crystal & functional & lattice constant a [Å] & b-axis lattice constant [Å] & length of lattice vector c [Å] & lab value \\
\hline
M'-type yttrium tantalate & DFT (PBE) & 5.148 & 5.539 & 5.335 & a = 5.11, c = 5.292 Å (XRD, on the paper's own axes) \\